LDA run on Al₂SeS (P-6m2, No. 187) finished: CBM effective mass = 0.48 m_e
r2SCAN+rVV10 run on MnMoPAs (P3m1) (remark: not the ground state; doubtful: it includes the strain energy of another functional's geometry) finished: heat of formation = -0.4 eV atom⁻¹
MACE-MPA-0+D3(BJ) (machine-learned potential) run on K₆OBr₄ (R-3c, No. 167) finished: atomic volume = 32 Å³/atom
PBEsol run on NbTaO₅ (Pmn2₁, No. 31), (010)-plane biaxial strain: +0.75% finished: atomic volume = 14 Å³/atom
SevenNet-0 (machine-learned potential) run on TaZr₂C (P6₃/mmc, No. 194) finished: heat of formation = -0.3 eV atom⁻¹
Stillinger-Weber (force field) run on Zn5Se4Te (I-4m2), -2% biaxial strain in the (100) plane finished: energy relative to the unstrained structure = 7.779 meV per atom, mean in-plane normal stress in the tension-positive convention = -2.633 GPa
PBEsol run on K₄Br₃Cl (Im-3m, No. 229) finished: C44 = 6.06 GPa, ν (Hill average) = 0.278, polycrystalline longitudinal sound velocity = 3.268 km s⁻¹, polycrystalline shear wave velocity = 1.814 km s⁻¹, θD from the mean sound velocity = 194.8 K
LDA run on Sc3P2 (P4/m), -0.5% biaxial strain in the (001) plane finished: theoretical energy band gap = 0.0 eV
rev-vdW-DF2 run on MgGeO2 (C2/m), at 10 GPa finished: atomic volume = 11 Å³/atom
PBEsol run on BaSc2SnO6 (R32) finished: heat of formation = -2.8 eV atom⁻¹
HSE06@PBE run on chalcopyrite CdGeP2 (I-42d), +1.5% uniaxial strain along [100], other dimensions held finished: theoretical minimum direct energy gap = 1.432 eV [experiment: CdGeP2 (chalcopyrite, I-42d): band gap 1.72 eV (300 K, direct, undoped)]
PBE run on Zr2HfTaGe4 (Pmmm), -0.5% biaxial strain in the (010) plane finished: unit-cell parameter a = 3.876 angstrom, unit-cell parameter b = 4.994 angstrom, c-axis lattice parameter = 7.643 angstrom, density = 9.343 g/cm³, mean nearest-neighbour (NN) spacing = 2.713 angstrom, distance from zirconium to the closest atom in its first coordination shell = 2.715 angstrom
PBE run on TiSSe, freestanding sheet finished: wavenumber of the lowest-lying optical phonon at the Brillouin zone centre (negative if imaginary) = 119.4 cm⁻¹
PBEsol run on double perovskite barium nickel tungstate finished: bulk modulus = 148 GPa
HSE06@PBE run on GaIn₃P₄ (P-43m, No. 215), (001)-plane biaxial strain: -3%, cell clamped out of plane finished: theoretical energy band gap = 1.9 eV [experiment: In0.75Ga0.25P (P63mc): band gap 1.6 eV (nanostructure, 10 K, photoluminescence assigned to band-to-band emission)]
PBEsol+D3 run on double perovskite InAgCs₂F₆ finished: CBM effective mass = 0.42 m_e